At the DFT-LDA level, a free-standing 2D crystal of monoclinic Ga3SSe2 (space group Cm) (thickness of 2 layers) (remark: doubtful) shows an electron affinity of 4.5 eV. At the GGA-PBE level, tetragonal hafnia (100) (t_film = 7.1 Å) shows an electron affinity of 2.0 eV. Experimentally, HfO2 (phase not stated) has an electron affinity of 2.5 eV. At the GGA-PBEsol level, gallium phosphide (110) (t_film = 3.9 Å) shows an electron affinity of 3.8 eV. As measured, it has an electron affinity of 3.74 eV ((110) face, photoemission ionisation energy less the band gap). At the HSE06@PBE level, tetragonal BeLiP (100) (space group P4/nmm) (t_film = 9.0 Å) shows an electron affinity of 2.8 eV. At the GGA-PBE level, aluminum antimonide (110) (t_film = 13.1 Å) shows an electron affinity of 4.2 eV. Experiment gives the (110) surface of AlSb (F-43m) an electron affinity of 3.6 eV (single crystal, (110) face, 300 K). At the HSE06@PBE level, a sheet of orthorhombic GeS (space group Pnma) (4 layers) shows an electron affinity of 3.3 eV. As measured, GeS (Pnma) has an electron affinity of 4.11 eV (photoemission ionisation energy minus band gap). At the GGA-PBEsol level, a free-standing 2D crystal of HfSe6Zr2 shows an electron affinity of 5.2 eV. At the r²SCAN level, a sheet of Ga2TeSe (space group R3m) (2 layers) (remark: doubtful) shows an electron affinity of 3.7 eV. At the RPBE level, the (001) surface of stishovite (SiO2) (space group P42/mnm) (6.7 Å film) shows an electron affinity of 4.4 eV. Experiment gives SiO2 (phase not stated) an electron affinity of 0.9 eV. At the DFT-LDA level, rhombohedral BiSeTeTl (11-20) (space group R3m) (t_film = 4.4 Å) shows an electron affinity of 3.8 eV. According to HSEsol, zinc-blende Si0.5Ge0.5 (110) (film thickness: 7.9 Å, termination: H) has an electron affinity of 3.2 eV. At the GGA-PBEsol level, monoclinic manganese tungstate (001) (space group P2/c) (t_film = 5.0 Å) shows an electron affinity of 4.2 eV.